Calculated properties

r2SCAN predicts that wurtzite InSb [P63mc] has an elastic stiffness coefficient c44 of 17.83 GPa, a Voigt-Reuss-Hill Poisson ratio ν_VRH of 0.282, a Vickers hardness (empirical model) of 3.319 GPa, a polycrystalline longitudinal elastic wave velocity v_l of 3.605 km s⁻¹, a transverse acoustic velocity v_T in polycrystalline form of 1.986 km s⁻¹ and an elastic Debye temperature θ_D of 201.0 K. In experiments on InSb (F-43m), the Poisson's ratio is 0.298 (isotropic average of measured elastic constants), the longitudinal speed of sound is 3.7 km/s and the transverse speed of sound is 1.91 km/s (293 K). In experiments on InSb (zincblende, F-43m), the Knoop hardness is 223 kgf/mm² (300 K) and the Debye temperature is 203 K (300 K).
SevenNet-l3i5 (machine-learned potential) predicts that rhombohedral ScGaO3 (scandium gallium oxide) [R32] has an elastic stiffness coefficient c44 of 66.62 GPa, a Voigt-Reuss-Hill Poisson ratio ν_VRH of 0.319, a polycrystalline longitudinal elastic wave velocity v_l of 7.566 km s⁻¹, a transverse acoustic velocity v_T in polycrystalline form of 3.898 km s⁻¹ and an elastic Debye temperature θ_D of 584.0 K.
MACE-MPA-0 (machine-learned potential) gives Zn4P2S [P4/mmm] an elastic stiffness coefficient c44 of 25.23 GPa.
PET-OMAD-S (machine-learned potential) predicts that rhombohedral Zr3Si3N8 [R3] has an elastic stiffness coefficient c44 of 71.77 GPa, a Voigt-Reuss-Hill Poisson ratio ν_VRH of 0.300, a polycrystalline longitudinal elastic wave velocity v_l of 7.276 km s⁻¹, a transverse acoustic velocity v_T in polycrystalline form of 3.887 km s⁻¹ and an elastic Debye temperature θ_D of 570.7 K.
rigid-ion Morse (force field) gives B4 MgO an elastic stiffness coefficient c44 of 40.75 GPa, a Voigt-Reuss-Hill Poisson ratio ν_VRH of 0.387, a polycrystalline longitudinal elastic wave velocity v_l of 7.415 km s⁻¹, a transverse acoustic velocity v_T in polycrystalline form of 3.179 km s⁻¹ and an elastic Debye temperature θ_D of 466.4 K. As measured, MgO (Fm-3m) has a Debye temperature of 936 K (298 K, from elastic constants). As measured, MgO (periclase, Fm-3m) has a longitudinal speed of sound of 9.661 km/s (polycrystal, 298 K, ultrasonic interferometry) and a transverse speed of sound of 6.05 km/s (298 K, isotropic aggregate (VRH)). As measured, MgO (rock salt, Fm-3m) has a Poisson's ratio of 0.182 (298 K, Hill average from single-crystal constants, ultrasonic pulse).
EAM (force field) gives gamma-TiAl [P4/mmm] an elastic stiffness coefficient c44 of 27.45 GPa, a Voigt-Reuss-Hill Poisson ratio ν_VRH of 0.355, a polycrystalline longitudinal elastic wave velocity v_l of 5.289 km s⁻¹, a transverse acoustic velocity v_T in polycrystalline form of 2.511 km s⁻¹ and an elastic Debye temperature θ_D of 324.6 K. As measured, TiAl (γ, P4/mmm) has a Poisson's ratio of 0.238.
MACE-MPA-0 (machine-learned potential) gives trigonal intermetallic PtRu5 [P-3m1] an elastic stiffness coefficient c44 of 157.0 GPa, a Voigt-Reuss-Hill Poisson ratio ν_VRH of 0.248, a polycrystalline longitudinal elastic wave velocity v_l of 6.379 km s⁻¹, a transverse acoustic velocity v_T in polycrystalline form of 3.693 km s⁻¹ and an elastic Debye temperature θ_D of 502.8 K.
SevenNet-l3i5 (machine-learned potential) gives Ru4SiGe3 [R3] (on the lattice of Co4SiGe3) an elastic stiffness coefficient c44 of 95.46 GPa, a Voigt-Reuss-Hill Poisson ratio ν_VRH of 0.378, a polycrystalline longitudinal elastic wave velocity v_l of 6.774 km s⁻¹, a transverse acoustic velocity v_T in polycrystalline form of 3.003 km s⁻¹ and an elastic Debye temperature θ_D of 439.8 K.